Simulation summary

Ni$_3$AlO$_6$ (#11); r²SCAN; volume 9.6 Å³ per atom
CaGe3Se4 (R3m), (11-20) surface; r²SCAN; ionization potential 4.83 eV
Sc2Ni2Cu (Immm); anisotropic Eliashberg theory in r2SCAN; superconducting temperature by anisotropic Eliashberg theory in r2SCAN, with any correction for spin-orbit coupling 0.0 K
Ba4Se3S (I4/mmm), temperature: 300, grain: 20, mass of: S, mass: 79.9; Boltzmann equation in r2SCAN+rVV10, with S's mass set to 79.9; mean lattice thermal conductivity at 300 K by the Boltzmann equation in r2SCAN, with one element's mass changed 6.57 W/(m K); lattice thermal conductivity in its best direction at 300 K by the Boltzmann equation in r2SCAN, with one element's mass changed 6.68 W/(m K); lattice thermal conductivity in its worst direction at 300 K by the Boltzmann equation in r2SCAN, with one element's mass changed 6.34 W/(m K); ratio of the best direction's lattice thermal conductivity to the worst's at 300 K by the Boltzmann equation in r2SCAN, with one element's mass changed 1.05; mean lattice thermal conductivity with one isotope of each element at 300 K by the Boltzmann equation in r2SCAN, with one element's mass changed 6.67 W/(m K); mean width of the phonons, as a share of their frequency, at 300 K by the Boltzmann equation in r2SCAN, with one element's mass changed 1.10 %
CsK(ClO4)2 (P21/m); HSE; calculated least direct gap 7.72 eV
Y$_3$Zr$_2$N$_4$ (#12); r²SCAN; width of the hyperbolic range of photon energy 0.00 eV; chroma C* 14; lightness L* 70; redness a* -3; yellowness b* 14; least plasma energy over polarisations 2.30 eV
MgCd$_2$ZnTe$_4$ (#82), gap: HSE06, wavelength: 633, pitch: 285, height: 316; an index that was given by hand (remark: with an index that was given by hand); efficiency of a flat lens's zone at 633 nm 69.1 %; film's refractive index n at 633 nm 2.70; film's extinction coefficient k at 633 nm 0.00
HgCd$_2$Te$_3$ (#9), (010) slab; r2SCAN+rVV10; surface energy 0.31 J/m²
Sc$_3$As$_2$Se (#71); r²SCAN; volume 20.5 Å³ per atom
Cu$_2$MgSnTe$_4$ (#121); r²SCAN; lattice thermal conductivity in its best direction at 300 K by the Boltzmann equation in r2SCAN 6.37 W/(m K)
CuIn$_3$P$_2$S$_2$ (#115); HSE; formation energy -0.47 eV per atom
Ba3WO6 (Fm-3m); a calculation of effective masses (r2SCAN on HSE06's structure, without spin-orbit coupling); density-of-states mass of the electrons 1.68 mₑ; density-of-states mass of the holes 13.45 mₑ; mean hole mass 3.40 mₑ; electrons' least distance to the next band, among the states near their edge 1.15 eV; electron mass in the lightest direction 0.70 mₑ; electron mass in the heaviest direction 0.70 mₑ
Pb$_3$SnTe$_4$ (#166), temperature: 300; Boltzmann equation in r2SCAN+rVV10; mean lattice thermal conductivity at 300 K by the Boltzmann equation in r2SCAN 1.04 W/(m K); lattice thermal conductivity in its worst direction at 300 K by the Boltzmann equation in r2SCAN 1.04 W/(m K); ratio of the best direction's lattice thermal conductivity to the worst's at 300 K by the Boltzmann equation in r2SCAN 1.00; mean width of the phonons, as a share of their frequency, at 300 K by the Boltzmann equation in r2SCAN 7.22 %; share of the lattice thermal conductivity that is tunnelling between modes at 300 K by the Boltzmann equation in r2SCAN 32.59 %
Ba2ZnO2Cl2 (C2/m); HSEsol; net magnetic moment 0.00 μB per atom
CaMgF$_4$ (#15); r²SCAN; net magnetic moment 0.00 μB per atom
La$_2$Sn$_3$Bi$_3$ (#47), (112) slab; r2SCAN+rVV10; surface energy 0.59 J/m²
Tb6CoTe2 (Pmc21); r2SCAN+rVV10; volume 26.2 Å³ per atom
Co7Pt (Fm-3m), (331) surface; r²SCAN; surface energy 2.40 J/m²
Zr$_2$CuSi$_4$ (#63); r²SCAN; bulk modulus 135 GPa
NdCdGa (#186), spin-orbit: if heavy; r²SCAN; resistivity at 300 K of a square wire 8 nm wide in r2SCAN, with any correction for spin-orbit coupling 78.9 μΩ cm
Cs$_4$PaO$_5$ (#79); r²SCAN; calculated least direct gap 0.16 eV
Mn$_3$Fe$_3$Ga$_2$ (#47); r²SCAN; volume 13.1 Å³ per atom
Sr$_2$Au$_2$Sn (#71); r2SCAN+rVV10; volume 26.9 Å³ per atom
MnFeGaO$_4$ (#74); r2SCAN+U, with HSE06's ε∞; highest vibration at Γ, with the longitudinal shift 666 cm⁻¹; largest principal refractive index 2.14
MgSb2Te4 (R-3m), temperature: 900, bands: hse06, doping: 20; Boltzmann transport at a constant relaxation time (r2SCAN's bands fitted to HSE06's, with spin-orbit coupling); Seebeck coefficient with 10²⁰ electrons per cm³ at 900 K from the bands alone -247 μV/K; conductivity mass with 10²⁰ electrons per cm³ at 900 K 0.39 mₑ; complexity factor with 10²⁰ electrons per cm³ at 900 K 4.2; peak power factor with electrons at 900 K for 10 fs 84.9 μW/(cm K²); peak power factor with electrons at 900 K for 10 fs along the best axis 88.1 μW/(cm K²); ratio of the best axis's peak power factor with electrons at 900 K to the worst axis's at that doping 1.0
V$_3$Co (#223), (210) slab, spin polarisation off; r²SCAN; work function 4.25 eV
CaAl$_2$Ge$_2$ (#164); r²SCAN; volume 21.5 Å³ per atom [experiment: volume 21.68 Å³/atom (293 K, diffraction)]
LiCaMgSiN$_3$ (#12), (11$\bar{2}$) slab; r²SCAN; ionization potential 3.44 eV
Zr$_4$Rh$_7$Ge$_6$ (#229); r²SCAN; volume 15.9 Å³ per atom
TiO2 (Imma); r²SCAN; calculated band gap 2.22 eV [experiment: TiO2 (anatase, I41/amd): band gap 3.2 eV]
La$_2$NiZn (#11), (100) slab, spin polarisation off; r2SCAN+rVV10; work function 2.72 eV
brownmillerite Sr$_2$In$_2$O$_5$; AMSET without the carriers' screening of phonons (r2SCAN's bands fitted to HSE06's, with spin-orbit coupling); mobility of electrons at 600 K by AMSET 18 cm²/(V s); peak power factor with electrons at 600 K by AMSET 1.7 μW/(cm K²); Seebeck coefficient with 10¹⁹ electrons per cm³ at 600 K by AMSET -227 μV/K; peak figure of merit with electrons at 600 K for an assumed lattice 0.09; mobility of electrons at 600 K by AMSET along the second-best axis 18 cm²/(V s); rate at which polar phonons scatter electrons in the pure crystal at 600 K 271.4 per ps